{"formula": "ReNi₄", "sg": "I4/m, no. 87", "xc": "HSE06", "calculated VBM–CBM gap [eV]": 0.0}
{"formula": "Ba₂C₂Br", "sg": "C2/c, no. 15", "xc": "GGA-PBEsol", "calculated VBM–CBM gap [eV]": 0.0}
{"formula": "wurtzite ZnTe", "sg": "P63mc", "case": "-2% uniaxial strain along [11-20]", "xc": "HSE06", "calculated VBM–CBM gap [eV]": 2.1, "expt.": "ZnTe (P63mc): band gap = 2.3 eV (nanostructure, micro-photoluminescence of single nanowires at room temperature)"}
{"formula": "FeCo₂Ge₄", "sg": "C2/m, no. 12", "case": "+2.4% isotropic strain within the (001) plane", "xc": "PBEsol+DMFT", "calculated VBM–CBM gap [eV]": 0.0}
{"formula": "Y2FePt3Si4", "sg": "P-4m2", "xc": "r2SCAN+rVV10", "calculated VBM–CBM gap [eV]": 0.0}
{"formula": "AlBN₂", "sg": "P3m1, no. 156", "xc": "HSE06", "calculated VBM–CBM gap [eV]": 5.6}
{"formula": "KVSe₂O₈", "sg": "C2/m, no. 12", "case": "lattice fixed to that of KVS₂O₈", "xc": "sX-LDA", "calculated VBM–CBM gap [eV]": 4.0}
{"formula": "Cd₂MgS₃", "sg": "I4/mmm, no. 139", "xc": "vdW-DF-C09", "calculated VBM–CBM gap [eV]": 0.5}